ordered GaSe0.5S0.5 (110) (Pmn2_1), slab thickness = 10.4 Å | GGA-PBEsol | electron affinity 4.30 eV
Si5GeN8 (Pm), C substituting for N (site 8 of 8), 6.25% C | r²SCAN | unit-cell parameter a 7.664 Å | unit-cell parameter b 2.951 Å | lattice parameter c 7.731 Å | mean distance between the dopant and its 3 nearest neighbours 1.819 Å | change in cell volume per atom 1.362 %
BiIn (P4/nmm) | PET-OMAD-S (machine-learned potential) | cell volume per atom 29.0 Å³/atom [observed: volume = 29.88 Å³/atom (diffraction)]
ordered Zr0.5Ti0.5O2 (110) (C2/m), slab thickness = 7.3 Å | GGA-PBEsol | electron affinity 4.00 eV
Tl2Ba (10-10) (P6_3/mmc), slab thickness = 13.6 Å | DFT-LDA (remark: doubtful: it includes the strain energy of another functional's geometry) | γ_surf 0.99 J/m^2
NbTiC2 (11-20) (R-3m), slab thickness = 9.3 Å | r²SCAN | density of states within about 0.2 eV of the Fermi energy 0.338 states/eV per atom
Fe3SSe2 (P3m1), nanosheet, 1L nanosheet | DFT-LDA (remark: doubtful: differences from other cells or methods may come from unequal k-meshes, smearings or other settings) | degree of spin polarisation around EF 11.58 %
ZrWSi2 (010) (Pmc2_1), slab thickness = 10.0 Å | r²SCAN | density of states within about 0.2 eV of the Fermi energy 0.479 states/eV per atom
Hf3Nb5C5N3 (Amm2) | SCAN | density of states within about 0.4 eV of the Fermi energy 0.286 states/eV per atom
1T-VTe2 (P-3m1) | MACE-MPA-0 (machine-learned potential) (remark: doubtful: it includes the strain energy of another functional's geometry) | E_f -0.29 eV/atom
vacancy-ordered double perovskite PtCs2Br6 (110) (Fm-3m), slab thickness = 3.8 Å | r²SCAN | calculated smallest valence-to-conduction band gap at the same k-point 2.120 eV [observed: bulk PtCs2Br6 (Fm-3m): optical gap = 1.88 eV (powder)]
MgCrO4 (I41/amd), (110) surface, 7.0 Å film | AM05 (remark: doubtful) | ionization energy 7.33 eV
Ta2F (Fmmm), neutral fluorine interstitial (F_i), supercell of 36 atoms, under tantalum-rich conditions | r²SCAN+rVV10 (remark: doubtful: it includes the strain energy of another functional's geometry) | formation enthalpy -0.99 eV
Li3MgAg4 (Im-3m) | GGA-PBE | highest Γ-point phonon frequency of the simulation cell 312.9 cm^-1 | formation energy referenced to the Pm-3m phases of MgAg and LiAg 6.064 meV per atom
FeMn (101) (P4/mmm), slab thickness = 7.9 Å | GGA-PBEsol (remark: doubtful) | electron work function 5.11 eV
Sn2GeSeTe2 (11-20) (P3m1), slab thickness = 6.4 Å | HSE06@PBE | ionization energy 4.63 eV